DFT results

| Crystal | Symmetry | Functional | Remark | ω_max(Γ) [cm^-1] | experimental value |
|---|---|---|---|---|---|
| BaGe2O5 | Cmce | r²SCANh | without LO-TO splitting | 911 | - |
| Cu2CdSiSe3S | #8 | HSE06 | without LO-TO splitting | 478 | - |
| Ba2SmInSe5 | #36 | r²SCAN+rVV10 | without LO-TO splitting | 247 | - |
| strontium copper tellurate (Sr2CuTeO6) | #87 | r²SCAN+U | without LO-TO splitting | 730 | highest zone-centre phonon 750.6 cm⁻¹ (polycrystal, 295 K, Raman) |
| magnesium orthovanadate (Mg3V2O8) | #64 | r²SCAN | without LO-TO splitting | 926 | - |
| Y3SbO7 | #63 | r²SCAN | without LO-TO splitting | 798 | - |
| NaMgVO4 | #62 | r²SCAN+U | without LO-TO splitting | 953 | - |
| Sn3GeO5 | #4 | r²SCANh | without LO-TO splitting | 776 | - |
| CuGaTeS | #9 | HSEsol | without LO-TO splitting | 341 | - |
| Ga3VO7 | #160 | r²SCAN | without LO-TO splitting | 1014 | - |
| BaCaZr2O6 | Imm2 | r²SCAN | without LO-TO splitting | 783 | - |
| GeSi7 | #215 | r²SCAN | without LO-TO splitting | 507 | - |
| Hg3GeI2 | Cmce | r²SCAN+rVV10 | without LO-TO splitting | 257 | - |
| Fe8O9 | #2 | r²SCAN+U | without LO-TO splitting | 557 | - |
| ZnScGaO4 | #160 | r²SCAN+rVV10 | without LO-TO splitting | 671 | - |
| AgInSnSe4 | #82 | r²SCAN+rVV10 | without LO-TO splitting | 239 | - |
| Ho3O4I | #63 | r²SCAN | without LO-TO splitting | 582 | - |
| Ca3W2O9 | #167 | HSE06 | without LO-TO splitting | 916 | - |
| LuYO2(O2) | #156 | HSE06 | without LO-TO splitting | 985 | - |
| BaNb6O16 | #38 | r²SCANh | without LO-TO splitting | 895 | - |
| MgCdSe2 | P-4m2 | HSEsol | without LO-TO splitting | 288 | - |
| Cd2GeO4 | Pnma | HSE06 | without LO-TO splitting | 806 | - |
| ZnInAlS4 | #82 | r²SCAN | without LO-TO splitting | 446 | - |
| NiGe(BO3)2 | #148 | r²SCAN+U | without LO-TO splitting | 1253 | - |